Calculated properties

| crystal | space group | system | method | remark | result | experiment |
|---|---|---|---|---|---|---|
| antifluorite K2Te | - | - | GW (G₀W₀@LDA) | - | theoretical minimum direct band gap 3.596 eV | - |
| VTiO4 | - | free-standing 2D crystal, uniaxially strained in-plane by -0.75%, normal to a shortest lattice vector | PBEsol | - | magnetization M 0.17 μB per atom | - |
| Al2GaPAs2 | I-4m2, tetragonal | P = 2 GPa | GFN1-xTB (tight binding) | - | average volume per atom 21.6 Å^3/atom | - |
| TaMo7 | C2/m | - | LDA | - | average volume per atom 15.4 Å^3/atom | - |
| HfO2 | P42/nmc | +1.6% biaxial strain in the (001) plane | SevenNet-l3i5 (machine-learned potential) | - | average volume per atom 11.5 Å^3/atom | unstrained HfO2 (P21/c): volume 11.53 Å³/atom (diffraction) |
| Na2Hf3Cl8 | R3m | +4.5% biaxial strain in the (11-20) plane | PBE0@PBE | - | theoretical minimum direct band gap 1.690 eV | - |
| FeCaOS | Cmc2_1, orthorhombic | P = 4 GPa | revTPSS | - | magnetization M 0.00 μB per atom | - |
| AgCuCoSn | Pmm2 | - | PET-OMat-S (machine-learned potential) | without LO-TO splitting | maximum zone-center phonon frequency (no LO-TO splitting) 227 cm^-1 | - |